Q: What does DFT (PBEsol) give for YCo₂P₂ [I4/mmm] (biaxially strained by -0.8% in the (100) plane)?
A: The volume is 13.2 Å³/atom.

Q: What does DFT-LDA give for AgI [Fm-3m]?
A: The volume is 25.9 Å³/atom.
Measurements on AgI (P6mm) find a volume of 34.45 Å³/atom (diffraction).

Task: estimate the DFT (PBEsol) result for ordered Ta₀.₅Nb₀.₅Mo [C2/m].
Answer: bulk modulus 238 GPa

Q: What does DFT (PBEsol) give for Cd₃HgZn₂Te₆ [P3m1]?
A: The elastic Debye temperature is 170.1 K.

Q: What does M05-2X give for NaAuBaTeSe [P2] (-2.4% uniaxial strain along [010], other dimensions held)?
A: The computed smallest direct gap is 5.410 eV.

Task: estimate the SevenNet-0 (machine-learned potential) result for ordered AgGaSe₀.₅S₀.₅Te [P1].
Answer: bulk modulus 42 GPa

Q: What does DFT (PBEsol) give for Pb₃SrO₄ [Cmmm]?
A: The volume is 17.2 Å³/atom.

Task: estimate the DD-r2SCANH result for wurtzite GaN (under uniaxial strain of -1.2% in the [11-20] direction).
Answer: computed smallest direct gap 3.523 eV
In the lab, unstrained GaN (P63mc) shows a band gap of 3.4 eV (bulk).

Q: What does r2SCAN+rVV10 give for Hf3VN4 [Pmmm] (on the lattice of Hf3TiN4)?
A: The density of states within about 0.2 eV of the Fermi level is 0.237 states/eV per atom, the spin polarisation near the Fermi level is -12.54 % and the largest spin moment on one atom is 1.947 μB.

Q: What does PET-OMAD-S+D3(BJ) (machine-learned potential) give for Al3Tl2P3S3 [Pm] (remark: without LO-TO splitting)?
A: The highest zone-center phonon is 498 cm-1.

Q: What does HSEsol+SOC give for ordered Cd₀.₂₅Hg₀.₇₅O [Pm] (biaxially strained by +2% in the (010) plane)?
A: The computed band gap is 1.16 eV.

Q: What does DFT (PBEsol) give for Ti₃VAl₂N₂ [P3m1]?
A: The volume is 12.5 Å³/atom.

Q: What does SevenNet-l3i5 (machine-learned potential) give for Sc₄Au₃ [R-3m] (remark: without LO-TO splitting)?
A: The highest zone-center phonon is 221 cm-1.

Task: estimate the hybrid DFT (HSE06) result for CuCdAlS₃ [Cm].
Answer: volume 20.7 Å³/atom

Task: estimate the MACE-MPA-0 (machine-learned potential) result for LiScCuAl [F-43m].
Answer: shear modulus (Hill average) 61.31 GPa, Young's modulus (Hill average) 144.2 GPa, elastic constant C11 134.6 GPa, elastic constant C12 43.88 GPa, elastic constant C44 75.01 GPa and Poisson's ratio (Hill average) 0.176

Q: What does DFT (r2SCAN) give for SrCa₂TeSe₂ [Cm]?
A: The volume is 29.8 Å³/atom.

Task: estimate the DFT (r2SCAN) result for α-Li₂O.
Answer: volume 8.0 Å³/atom
When it is measured, the volume is 8.23 Å³/atom (diffraction).

Task: estimate the DFT (r2SCAN) result for SnB₂TiO₆ [R-3] (biaxially strained by -1.6% in the (11-20) plane) (remark: without LO-TO splitting).
Answer: highest zone-center phonon 1241 cm-1

Task: estimate the DFT-LDA result for BeMg₃SeTe₃ [Cm].
Answer: mean electronic relative permittivity 5.973 and long-wavelength refractive index (mean over directions) 2.444

Q: What does DFT (PBEsol) give for In5As4Sb [R3m] (+1.5% uniaxial strain along [11-20])?
A: The volume is 29.6 Å³/atom.

Task: estimate the DFT (r2SCAN) result for Sn₃C₅ [P-43m].
Answer: bulk modulus 167 GPa

Task: estimate the DFT (PBEsol) result for cubic YOH [F-43m].
Answer: mean electronic relative permittivity 4.901, long-wavelength refractive index (mean over directions) 2.214 and birefringence (extraordinary less ordinary index) 0.000

Q: What does DFT (r2SCAN) give for La2HfO5 [C2/c]?
A: The volume is 15.2 Å³/atom.

Q: What does DFT (PBEsol) give for ordered Hf₀.₅Ti₀.₅Au [P4mm] (biaxially strained by -0.75% in the (001) plane)?
A: The density of states within about 0.2 eV of the Fermi level is 0.514 states/eV per atom, the mean Fermi velocity is 4.411 10⁵ m/s, the energy relative to the unstrained cell is 1.161 meV/atom and the mean in-plane stress, positive in tension is -1.498 GPa.